{"compound": "In2O7Si2", "space_group": "Fd-3m", "system": "under 10 GPa pressure", "method": "HSE", "calculated lowest direct band-gap energy E_dir [eV]": 4.637}
{"compound": "Ni4Pt", "space_group": "I4/m", "system": "biaxially strained by +2.4% in the (001) plane, cell otherwise fixed", "method": "GGA-PBEsol", "total energy per atom referenced to zero strain [meV/atom]": 19.37, "avg. in-plane stress (+ = tension) [GPa]": 10.74}
{"compound": "Ba5Bi2OSe", "space_group": "P4/mmm", "method": "GGA-PBEsol", "hole effective mass mh* harmonically averaged over directions [m_0]": 0.171}
{"compound": "BaCa2Cu2In2", "space_group": "R-3m", "method": "MACE-MPA-0 (machine-learned potential)", "remark": "doubtful: it relaxed to a cell whose proportions differ from the given one's by over 8%", "bulk elastic modulus [GPa]": 32}
{"compound": "FePd3Ni2", "space_group": "Cmmm", "method": "LDA", "DOS near EF (about ±0.2 eV) [states/eV per atom]": 0.996, "spin polarization near the Fermi level [%]": -66.43, "largest atomic spin magnetic moment [μB]": 3.157}
{"compound": "ordered Al0.25Ga0.75P0.5As0.5", "space_group": "R3m", "method": "r²SCAN", "formation energy [eV/atom]": -0.52}
{"compound": "C3MoTaTi", "space_group": "C2", "method": "r²SCAN", "DOS near EF (about ±0.4 eV) [states/eV per atom]": 0.378}
{"compound": "η-AuSn4", "space_group": "Ccce", "system": "[001]–[100] shear strain: +3.6%", "method": "GGA-PBEsol", "DOS near EF (about ±0.2 eV) [states/eV per atom]": 0.443, "total energy per atom referenced to zero strain [meV/atom]": 3.800, "shearing stress [GPa]": 1.296}
{"compound": "DyCuPb", "space_group": "P42/mmc", "method": "r²SCAN", "net spin moment [μ_B/atom]": 1.67}
{"compound": "Ga3In8", "space_group": "C2/m", "method": "r²SCAN", "remark": "doubtful: the k-mesh, or the interpolation on it, may be too coarse", "cell parameter a [Å]": 10.67, "b [Å]": 4.355, "cell length c [Å]": 11.68, "lattice parameter β (conventional cell) [degrees]": 102.7}
{"compound": "NiPtRu2Si2", "space_group": "P4/mmm", "method": "HSE", "calculated electronic band gap [eV]": 0.00}
{"compound": "FrHgLiTe2", "space_group": "I-4m2", "method": "r²SCAN", "calculated electronic band gap [eV]": 1.01}
{"compound": "CdLi3Ni4Sc8", "space_group": "I4/mmm", "method": "PET-OMat-S (machine-learned potential)", "average volume per atom [A^3/atom]": 18.8}
{"compound": "CuPdSc2", "space_group": "P4/mmm", "method": "rSCAN", "DOS near EF (about ±0.2 eV) [states/eV per atom]": 0.637, "mean magnitude of the group velocity on the Fermi surface [10⁵ m/s]": 5.491}
{"compound": "Nb2S4Se2W", "space_group": "P3m1", "method": "mBEEF", "remark": "doubtful: it includes the strain energy of another functional's geometry", "formation energy [eV/atom]": -0.86}
{"compound": "SiTe2", "space_group": "Pa-3", "method": "BEEF-vdW", "DOS near EF (about ±0.4 eV) [states/eV per atom]": 0.644, "relative energy (octahedral 1T polymorph taken as zero) [meV/atom]": 175.0}
{"compound": "CuGaSiTe4", "space_group": "I-4", "method": "mTASK", "CBM effective mass [m_0]": 0.43}
{"compound": "Cs2TiF2Cl4", "space_group": "C2/m", "method": "r²SCAN", "remark": "doubtful", "CBM effective mass [m_0]": 3.10}
{"compound": "KNaPo", "space_group": "P4/nmm", "method": "HSE", "calculated lowest direct band-gap energy E_dir [eV]": 1.915, "50th-percentile optical transition energy [eV]": 4.995}
{"compound": "C6H4Br2O2Se", "space_group": "Pc", "system": "at 1 GPa", "method": "HSE06+D3(BJ)", "CBM effective mass [m_0]": 1.08}
{"compound": "CuGePS", "space_group": "R3m", "method": "PET-OMAD-S (machine-learned potential)", "remark": "without LO-TO splitting", "highest phonon wavenumber at q = 0 (without LO–TO splitting) [1/cm]": 397}
{"compound": "CrO6W", "space_group": "P4/nmm", "system": "under 10 GPa pressure", "method": "GGA-PBEsol", "average volume per atom [A^3/atom]": 12.4}
{"compound": "CsCl-type GaRu", "system": "(001) biaxial strain, ε = -0.75%", "observed": "unstrained GaRu (Pm-3m): volume = 13.64 Å³/atom (diffraction)", "method": "SCAN", "average volume per atom [A^3/atom]": 13.2}
{"compound": "Hf2O7Sc2", "space_group": "Fd-3m", "method": "GGA-PBEsol", "CBM effective mass [m_0]": 0.64}